Computed values

## MgCdZn4S6 in Cm
MACE-MPA-0 (machine-learned potential) results
formation enthalpy: -0.88 eV/atom

## Mg₄ZnSeTe₄ in Cm, +1.5% biaxial strain parallel to (001)
r2SCAN meta-GGA results
strain energy E_s: 2.435 meV/atom
half-trace of the in-plane stress tensor (compression negative): 0.828 GPa

## Au₄Cu₃In in I4/mmm
v2-sregTM results
theoretical band gap: 0.00 eV

## Cs₂GeF₆ in Fm3̄m
DFT (PBEsol) results
remark: without LO-TO splitting
top zone-centre optical mode: 570 cm-1
experiment: highest zone-centre phonon = 614 cm⁻¹ (powder, Raman)

## Au₅Bi in P2/m
HSE06 hybrid DFT results
remark: doubtful: it relaxed to a cell whose proportions differ from the given one's by over 8%
theoretical band gap: 0.00 eV

## MgGeO₃ ilmenite, +1% strain applied along the [0001] axis
DD-r2SCANH results
theoretical min. direct gap: 7.610 eV
experiment: unstrained MgGeO3 (Pbca): optical gap = 5.68 eV (polycrystal, 295 K, diffuse reflectance)

## TiVPtS6 in Cm
r2SCAN+D3(BJ) results
net magnetic moment μ: 0.11 Bohr magnetons per atom

## MgPd₂Si₂ in Cmcm
MACE-MPA-0 (machine-learned potential) results
frequency of the highest optical mode at Γ in the computed cell: 346.0 cm-1

## AgBiSiSe₄ in I4̄
r2SCAN meta-GGA results
remark: doubtful: the cell is unstable against strain in DFT
elastic constant C11: 44.14 GPa
elastic constant C12: 30.42 GPa
elastic constant C13: 21.20 GPa
elastic constant C33: 33.40 GPa
elastic constant C44: -8.38 GPa

## Ga₄AlAs₂Sb₃ in Imm2, -1% biaxial strain parallel to (100)
r2SCAN meta-GGA results
strain energy E_s: 2.352 meV/atom
half-trace of the in-plane stress tensor (compression negative): -1.375 GPa

## CoPd₃ in P6₃/mmc
vdW-DF2 results
net magnetic moment μ: 0.76 Bohr magnetons per atom
experiment: CoPd3 (phase not stated): saturation moment per atom = 0.84 μB

## Cu₂C₂N₂SeS in P3m1
DFT (PBEsol) results
average volume per atom: 18.0 Å3/atom